Simulation summary

## Gd2O2Te (I4/mmm)
WC results
largest local magnetic moment (spin contribution): 6.875 μB

## CuAu-ordered Ga0.5Al0.5N, +3% biaxial strain in the (110) plane, other dimensions held
GW (G0W0 from PBE) results
computed minimum vertical band gap: 3.437 eV

## O3PbZr (Amm2), -3% biaxial strain in the (001) plane
DFT-PBE results
average electron effective mass: 0.37 m_e

## Cd2HgSTe2 (Imm2), +0.8% uniaxial strain along [001]
DFT-r2SCAN results
maximum distance from Te to its first-shell neighbors: 2.824 angstrom
mean lateral strain ε_lat: -0.290 %

## Co3Fe (R-3m)
DFT-PBEsol results
crystal density: 9.125 g/cm³
mean nearest-neighbor separation: 2.450 angstrom
a-axis length: 2.465 angstrom
c-axis lattice parameter: 24.14 angstrom
avg. NN distance at the Co site (12 neighbors): 2.461 angstrom

## C2GaInMn6 (P4/mmm)
DFT-PBE results
net spin moment: 0.96 μB per atom

## CoCu2Ti (Pmmm)
DFT-PBEsol results
density of states within about 0.2 eV of the Fermi energy: 0.651 states/eV per atom
mean magnitude of the group velocity on the Fermi surface: 3.042 10⁵ m/s
spin polarization around the Fermi energy: -24.01 %
largest local magnetic moment (spin contribution): 0.721 μB

## CoAg2Cu (Pmm2), +3% biaxial strain in the (001) plane
DFT-PBEsol results
net spin moment: 0.40 μB per atom

## Ir (P6_3/mmc)
DFT-PBE results
density of states within about 0.2 eV of the Fermi energy: 1.007 states/eV per atom
mean magnitude of the group velocity on the Fermi surface: 5.679 10⁵ m/s

## AsGa6P5 (P3m1)
MACE-MPA-0 (machine-learned potential) results
V/N: 21.3 Å3/atom

## AsGa2I (P3m1)
PET-MAD-S 1.6 (machine-learned potential) results
remark: doubtful: it includes the strain energy of another functional's geometry
ΔHf: -0.17 eV per atom

## cristobalite-like BO4P, -0.5% uniaxial strain along [100]
PBE+D3(BJ) results
V/N: 10.1 Å3/atom
lab value: unstrained BO4P (I-4): volume 10.38 Å³/atom (diffraction)

## PbSe, 2D form
DFT-r2SCAN results
remark: without LO-TO splitting
highest-frequency Γ mode without LO–TO splitting: 202 cm⁻¹

## HfSi5N8 (I-4)
PBE+rVV10L results
average electron effective mass: 0.48 m_e

## COTl2 (P3m1)
DFT-PBEsol results
density of states within about 0.2 eV of the Fermi energy: 0.211 states/eV per atom
mean magnitude of the group velocity on the Fermi surface: 4.719 10⁵ m/s

## ordered Cd0.5Hg0.5S (P3m1), +0.8% biaxial strain in the (10-10) plane
Stillinger-Weber (force field) results
remark: without LO-TO splitting
highest-frequency Γ mode without LO–TO splitting: 367 cm⁻¹